Compound	Space group	System	observed	Theory	Remark	Result
tetragonal AgGa₂AsSe₂	I4̄m2, tetragonal	-	-	r²SCAN	-	lattice thermal conductivity (κ_xx + κ_yy + κ_zz)/3 at room temperature 2.115 W/mK; 300 K lattice thermal conductivity (LTC) transverse to the c axis 2.732 W/mK; average κ_L at room temperature (isotopically pure) 2.136 W/mK
LaOBr	P4/nmm	-	-	PET-MAD-S 1.6+D3(BJ) (machine-learned potential)	-	lattice thermal conductivity (κ_xx + κ_yy + κ_zz)/3 at room temperature 5.900 W/mK; 300 K lattice thermal conductivity (LTC) transverse to the c axis 7.700 W/mK; c-axis lattice thermal conductivity at room temperature 2.300 W/mK; average κ_L at room temperature (isotopically pure) 5.950 W/mK
rhombohedral ScInN₂	R3̄m, rhombohedral	under an applied pressure of 10 GPa	-	PET-OMAD-S (machine-learned potential)	-	lattice thermal conductivity (κ_xx + κ_yy + κ_zz)/3 at room temperature 18.17 W/mK; 300 K lattice thermal conductivity (LTC) transverse to the c axis 19.91 W/mK; c-axis lattice thermal conductivity at room temperature 14.69 W/mK; average κ_L at room temperature (isotopically pure) 18.20 W/mK
B1 LiF	-	(110) in-plane biaxial strain of -0.8%	unstrained LiF (Fm-3m): thermal conductivity 10 W/(m K) (single crystal, 273 K)	r²SCAN	-	lattice thermal conductivity (κ_xx + κ_yy + κ_zz)/3 at room temperature 20.00 W/mK; average κ_L at room temperature (isotopically pure) 20.23 W/mK
MgZnSe2	R-3m	-2% biaxial strain in the (0001) plane	-	PET-MAD-S 1.6 (machine-learned potential)	-	lattice thermal conductivity (κ_xx + κ_yy + κ_zz)/3 at room temperature 1.711 W/mK; 300 K lattice thermal conductivity (LTC) transverse to the c axis 1.689 W/mK; c-axis lattice thermal conductivity at room temperature 1.756 W/mK; average κ_L at room temperature (isotopically pure) 1.724 W/mK
O3-NaCoO₂	R3̄m, rhombohedral	-	thermal conductivity 37 W/(m K) (in the basal plane, 300 K)	r²SCAN	-	lattice thermal conductivity (κ_xx + κ_yy + κ_zz)/3 at room temperature 41.09 W/mK; 300 K lattice thermal conductivity (LTC) transverse to the c axis 53.72 W/mK; average κ_L at room temperature (isotopically pure) 41.12 W/mK
GaAl2BN4	I-42m	-1% biaxial strain in the (001) plane	-	PET-OMAD-S (machine-learned potential)	-	lattice thermal conductivity (κ_xx + κ_yy + κ_zz)/3 at room temperature 72.76 W/mK; 300 K lattice thermal conductivity (LTC) transverse to the c axis 77.60 W/mK; c-axis lattice thermal conductivity at room temperature 63.09 W/mK; average κ_L at room temperature (isotopically pure) 76.13 W/mK
NaPt2Se3	R-3m	-	-	r²SCAN	doubtful: two programs disagree under PBEsol	lattice thermal conductivity (κ_xx + κ_yy + κ_zz)/3 at room temperature 2.416 W/mK; average κ_L at room temperature (isotopically pure) 2.469 W/mK
rhombohedral AlTe	R3m, rhombohedral	-	-	PET-OMat-S+D3(BJ) (machine-learned potential)	-	lattice thermal conductivity (κ_xx + κ_yy + κ_zz)/3 at room temperature 8.878 W/mK; 300 K lattice thermal conductivity (LTC) transverse to the c axis 12.79 W/mK; c-axis lattice thermal conductivity at room temperature 1.062 W/mK; average κ_L at room temperature (isotopically pure) 9.429 W/mK
In7AlAs8	R3m	-	-	PET-MAD-S 1.6+D3(BJ) (machine-learned potential)	-	lattice thermal conductivity (κ_xx + κ_yy + κ_zz)/3 at room temperature 15.64 W/mK; 300 K lattice thermal conductivity (LTC) transverse to the c axis 16.88 W/mK; c-axis lattice thermal conductivity at room temperature 13.17 W/mK; average κ_L at room temperature (isotopically pure) 15.66 W/mK
hexagonal ZnS	-	uniaxial strain ∥ [112̄0]: -1.6%	unstrained ZnS (phase not stated): thermal conductivity 0.27 W/(cm K) (300 K, pulse method); unstrained ZnS (wurtzite, P63mc): thermal conductivity 27 W/(m K) (in the basal plane); unstrained ZnS (zincblende, F-43m): thermal conductivity 0.26 W/(cm K) (300 K)	PET-OMAD-S (machine-learned potential)	-	lattice thermal conductivity (κ_xx + κ_yy + κ_zz)/3 at room temperature 41.99 W/mK; 300 K lattice thermal conductivity (LTC) transverse to the c axis 41.84 W/mK; c-axis lattice thermal conductivity at room temperature 42.28 W/mK; average κ_L at room temperature (isotopically pure) 47.95 W/mK
zinc blende HgTe	-	-	thermal conductivity 0.02 W/(cm K)	GGA-PBEsol	doubtful	lattice thermal conductivity (κ_xx + κ_yy + κ_zz)/3 at room temperature 2.412 W/mK; average κ_L at room temperature (isotopically pure) 2.423 W/mK
zinc blende BeS	-	uniaxial strain ∥ [110]: -1%	-	PET-OMat-S+D3(BJ) (machine-learned potential)	-	lattice thermal conductivity (κ_xx + κ_yy + κ_zz)/3 at room temperature 226.2 W/mK; average κ_L at room temperature (isotopically pure) 252.3 W/mK
zinc-blende AlP	F-43m	-	thermal conductivity 92 W/(m K) (sphalerite, 300 K)	GGA-PBEsol	-	lattice thermal conductivity (κ_xx + κ_yy + κ_zz)/3 at room temperature 86.55 W/mK; average κ_L at room temperature (isotopically pure) 86.55 W/mK
SnGe2STe2	P3m1	-	-	r²SCAN	doubtful	lattice thermal conductivity (κ_xx + κ_yy + κ_zz)/3 at room temperature 1.734 W/mK; 300 K lattice thermal conductivity (LTC) transverse to the c axis 2.210 W/mK; c-axis lattice thermal conductivity at room temperature 0.781 W/mK; average κ_L at room temperature (isotopically pure) 1.756 W/mK
CdHgSe2	P3m1	2 + 2 superlattice	-	PET-OMAD-S (machine-learned potential)	-	lattice thermal conductivity (κ_xx + κ_yy + κ_zz)/3 at room temperature 0.922 W/mK; 300 K lattice thermal conductivity (LTC) transverse to the c axis 1.010 W/mK; c-axis lattice thermal conductivity at room temperature 0.745 W/mK; average κ_L at room temperature (isotopically pure) 0.926 W/mK